At the SevenNet-l3i5 (machine-learned potential) level, SrNiAuCd (space group R3m) (+4.5% biaxial strain in the (11-20) plane) (remark: without LO-TO splitting) shows a highest zone-center phonon of 180 cm⁻¹.

At the PET-OMAD-S (machine-learned potential) level, Ge5SSe3Te (space group R3m) (remark: without LO-TO splitting) shows a highest zone-center phonon of 243 cm⁻¹.

According to PET-OMat-S+D3(BJ) (machine-learned potential), MgZn₃Se₂Te₂ (space group P3m1) (remark: without LO-TO splitting) has a highest zone-center phonon of 317 cm⁻¹.

According to PET-OMat-S+D3(BJ) (machine-learned potential), BaLi₂Te₂ (space group I4/mmm) (remark: without LO-TO splitting) has a highest zone-center phonon of 360 cm⁻¹.

According to PBEsol, Sr₂YAuO₆ (space group Fm-3m) (remark: without LO-TO splitting) has a highest zone-center phonon of 783 cm⁻¹.

At the PET-OMat-S+D3(BJ) (machine-learned potential) level, SnHf2S2Se4 (space group C2) (remark: without LO-TO splitting) shows a highest zone-center phonon of 291 cm⁻¹.

According to PBEsol, TlGeP (space group P3m1) (remark: without LO-TO splitting) has a highest zone-center phonon of 346 cm⁻¹.

According to PBEsol, PtBiTe (space group Pmn2₁) (remark: without LO-TO splitting) has a highest zone-center phonon of 165 cm⁻¹.

According to PBEsol, B2 LuPd (remark: without LO-TO splitting) has a highest zone-center phonon of 116 cm⁻¹.

At the HISS level, LaFe₂SiP (space group I4mm) (remark: without LO-TO splitting) shows a highest zone-center phonon of 442 cm⁻¹.

According to r2SCAN+D3(BJ), lanthanum yttriate (LaYO₃) (space group P2₁/m) (remark: without LO-TO splitting) has a highest zone-center phonon of 606 cm⁻¹.

At the r2SCAN level, Sn₄CdTe₅ (space group I4) (in the unit cell of Sn₄GeTe₅) (remark: without LO-TO splitting) shows a highest zone-center phonon of 108 cm⁻¹.

At the PET-OMat-S (machine-learned potential) level, GaAsTe₂ (space group R-3m) (remark: without LO-TO splitting) shows a highest zone-center phonon of 145 cm⁻¹.

According to PET-OMat-S (machine-learned potential), ScPdF₆ (space group P-1) (remark: without LO-TO splitting) has a highest zone-center phonon of 589 cm⁻¹.

According to HSE06, CdBeZn₂O₄ (space group I-42m) (remark: without LO-TO splitting) has a highest zone-center phonon of 664 cm⁻¹.

According to r2SCAN, D019 Fe₃Ga (biaxially strained by -1.6% in the (10-10) plane) (remark: without LO-TO splitting) has a highest zone-center phonon of 318 cm⁻¹.

According to MEAM (force field), PtCu₃ (space group Pm-3m) (remark: without LO-TO splitting) has a highest zone-center phonon of 201 cm⁻¹.

At the SevenNet-0 (machine-learned potential) level, ScAg₄Al (space group F-43m) (remark: without LO-TO splitting) shows a highest zone-center phonon of 307 cm⁻¹.

According to PET-OMat-S+D3(BJ) (machine-learned potential), BaZnAsI (space group R-3m) (remark: without LO-TO splitting) has a highest zone-center phonon of 207 cm⁻¹.

At the HSE06 level, Ta₂RhPd (space group P4/mmm) (remark: without LO-TO splitting) shows a highest zone-center phonon of 201 cm⁻¹.

According to HSE06, Ga2AlBAs4 (space group P3m1) (on the lattice of Ga2AlBP4) (remark: without LO-TO splitting) has a highest zone-center phonon of 698 cm⁻¹.

At the MACE-MPA-0 (machine-learned potential) level, NbCoAg (space group P63/mmc) (remark: without LO-TO splitting) shows a highest zone-center phonon of 236 cm⁻¹.

According to r2SCAN, MgCd₂Hg₂Se₅ (space group I-4m2) (remark: without LO-TO splitting) has a highest zone-center phonon of 294 cm⁻¹.

At the rev-vdW-DF2 level, 1T-PdSe2 (space group P-3m1) (-1% uniaxial strain along [0001]) (remark: without LO-TO splitting) shows a highest zone-center phonon of 220 cm⁻¹. As measured, unstrained PdSe2 (orthorhombic puckered pentagonal layered, Pbca) has a highest zone-centre phonon of 271.5 cm⁻¹ (300 K, Raman).

According to SOGGA, CsHF (space group C2/m) (at 1.5 GPa) (remark: without LO-TO splitting) has a highest zone-center phonon of 3871 cm⁻¹.

According to LDA, Sr2Ca2P2S (space group I4/mmm) (remark: without LO-TO splitting) has a highest zone-center phonon of 487 cm⁻¹.

According to r2SCAN, PbGeSi₃ (space group R3m) (in the unit cell of SnGeSi₃) (remark: without LO-TO splitting) has a highest zone-center phonon of 488 cm⁻¹.

According to PBEsol, ZrHf₂B₆ (space group P6/mmm) (remark: without LO-TO splitting) has a highest zone-center phonon of 814 cm⁻¹.

According to PBEsol, Ti₂PtPdGa₂ (space group P-6m2) (at 16 GPa) (remark: without LO-TO splitting) has a highest zone-center phonon of 332 cm⁻¹.

At the GFN1-xTB (tight binding) level, CoSi (space group Immm) (+3.38% shear strain between [010] and [001]) (remark: without LO-TO splitting) shows a highest zone-center phonon of 489 cm⁻¹. In experiments on unstrained CoSi (P213), the highest zone-centre phonon is 420 cm⁻¹ (single crystal, infrared reflectivity).

At the PBEsol level, Cr₆AlGaN₂ (space group Fm-3m) (remark: without LO-TO splitting) shows a highest zone-center phonon of 744 cm⁻¹.

According to PET-OMat-S (machine-learned potential), MoPt₂Zn (space group P4/mmm) (in the unit cell of MoRh₂Zn) (remark: without LO-TO splitting) has a highest zone-center phonon of 247 cm⁻¹.